DFT results

PET-OMat-S (machine-learned potential) gives monoclinic Mg<sub>2</sub>Pb<sub>5</sub>S<sub>5</sub>Se<sub>2</sub> in Cm, monoclinic an atomic volume of 25.3 Å^3/atom.
r2SCAN+rVV10 predicts that Ti2ZrSe2Te4 in P3m1 has an atomic volume of 27.8 Å^3/atom.
GGA-PBEsol predicts that orthorhombic NiCo<sub>2</sub>CuSn<sub>2</sub> in Immm, orthorhombic has an atomic volume of 14.0 Å^3/atom.
r²SCAN gives hexagonal UPt<sub>4</sub>B in P6/mmm, hexagonal (+1% biaxial strain in the (11-20) plane) (remark: doubtful) an atomic volume of 16.5 Å^3/atom.
GGA-PBEsol predicts that Au3NbTe4 in P-42m has an atomic volume of 27.0 Å^3/atom.
vdW-DF3-opt2 gives Rh2CuGe in Fm-3m an atomic volume of 13.1 Å^3/atom.
GGA-PBEsol predicts that tetragonal MgScAlTe<sub>4</sub> in I-4, tetragonal (-1% uniaxial strain along [110]) has an atomic volume of 33.2 Å^3/atom.
GGA-PBEsol predicts that monoclinic Sr<sub>2</sub>CaRhS<sub>6</sub> in P2<sub>1</sub>/c, monoclinic has an atomic volume of 21.6 Å^3/atom.
r²SCAN predicts that trigonal Ge<sub>3</sub>Sn<sub>8</sub>C in P3m1, trigonal (-3% biaxial strain in the (0001) plane) has an atomic volume of 27.6 Å^3/atom.
r2SCAN+D4 predicts that C6H8N2O2 in P21/c has an atomic volume of 8.5 Å^3/atom. When it is measured, the volume is 9.31 Å³/atom (293 K, diffraction).
r²SCAN gives CsAsCl6 in R-3m an atomic volume of 30.8 Å^3/atom.
r²SCAN predicts that rhombohedral Ta<sub>2</sub>MoCo<sub>9</sub> in R3m, rhombohedral has an atomic volume of 11.5 Å^3/atom.
PET-OMAD-S (machine-learned potential) gives B2 PdCu in Pm-3m, cubic an atomic volume of 13.0 Å^3/atom. Experimentally, it has a volume of 13.34 Å³/atom (diffraction).
MACE-MPA-0 (machine-learned potential) predicts that monoclinic AgZnGaSe<sub>3</sub> in Cm, monoclinic (+1% uniaxial strain along [010]) has an atomic volume of 25.3 Å^3/atom.
HSE predicts that cubic HfIr<sub>7</sub> in Fm-3m, cubic has an atomic volume of 14.6 Å^3/atom.
PET-OMat-S (machine-learned potential) predicts that rhombohedral Zr<sub>6</sub>Al<sub>2</sub>BC in R-3m, rhombohedral has an atomic volume of 19.1 Å^3/atom.
HSE gives trigonal CoAgAl in P3m1, trigonal (remark: doubtful) an atomic volume of 15.3 Å^3/atom.
GGA-PBEsol predicts that BaPb3 in R-3m (+1.6% biaxial strain in the (0001) plane) has an atomic volume of 33.2 Å^3/atom.
r2SCAN+rVV10 predicts that CH8N4O4S in P-1 has an atomic volume of 8.5 Å^3/atom.
GGA-PBEsol gives tetragonal SnO<sub>2</sub> in I4/m, tetragonal an atomic volume of 15.2 Å^3/atom. As measured, SnO2 (P42/mnm) has a volume of 11.92 Å³/atom (diffraction).
GFN1-xTB (tight binding) predicts that orthorhombic ordered Al<sub>0.25</sub>Ga<sub>0.75</sub>N in Amm2, orthorhombic has an atomic volume of 13.4 Å^3/atom.
GGA-PBEsol predicts that tetragonal MnTiCu in P4/nmm, tetragonal has an atomic volume of 12.8 Å^3/atom.
GGA-PBEsol gives monoclinic GeO<sub>2</sub> in C2/m, monoclinic an atomic volume of 21.5 Å^3/atom. Experimentally, GeO2 (P42/mnm) has a volume of 9.23 Å³/atom (diffraction).
rev-vdW-DF2 predicts that monoclinic AlB<sub>3</sub>N<sub>4</sub> in Cm, monoclinic has an atomic volume of 8.5 Å^3/atom.
r²SCAN predicts that monoclinic ScMo<sub>5</sub> in C2/m, monoclinic has an atomic volume of 16.2 Å^3/atom.
PET-OMat-S (machine-learned potential) gives orthorhombic TiMnRh<sub>2</sub> in Pmmm, orthorhombic an atomic volume of 14.4 Å^3/atom.
r²SCAN predicts that Hg3ZnSe2Te2 in R3m has an atomic volume of 30.8 Å^3/atom.
r²SCAN gives trigonal NaGeBiTe<sub>3</sub> in P3m1, trigonal (+1% uniaxial strain along [0001]) an atomic volume of 31.2 Å^3/atom.
r2SCAN+D4 predicts that hexagonal SbCl<sub>5</sub> in P6<sub>3</sub>/mmc, hexagonal (at 1.5 GPa) has an atomic volume of 28.2 Å^3/atom. Experiment gives SbCl5 (P63/mmc) at ambient pressure a volume of 32.43 Å³/atom (diffraction).
r²SCAN gives Rh3Zn2Bi in P-3m1 an atomic volume of 15.3 Å^3/atom.
PET-MAD-S 1.6 (machine-learned potential) gives monoclinic TiSn<sub>3</sub>S<sub>4</sub>Te<sub>4</sub> in C2, monoclinic (-0.75% biaxial strain in the (100) plane) an atomic volume of 27.5 Å^3/atom.
GGA-PBEsol predicts that orthorhombic ZrMnIr in Imma, orthorhombic (-0.75% biaxial strain in the (001) plane) has an atomic volume of 15.3 Å^3/atom.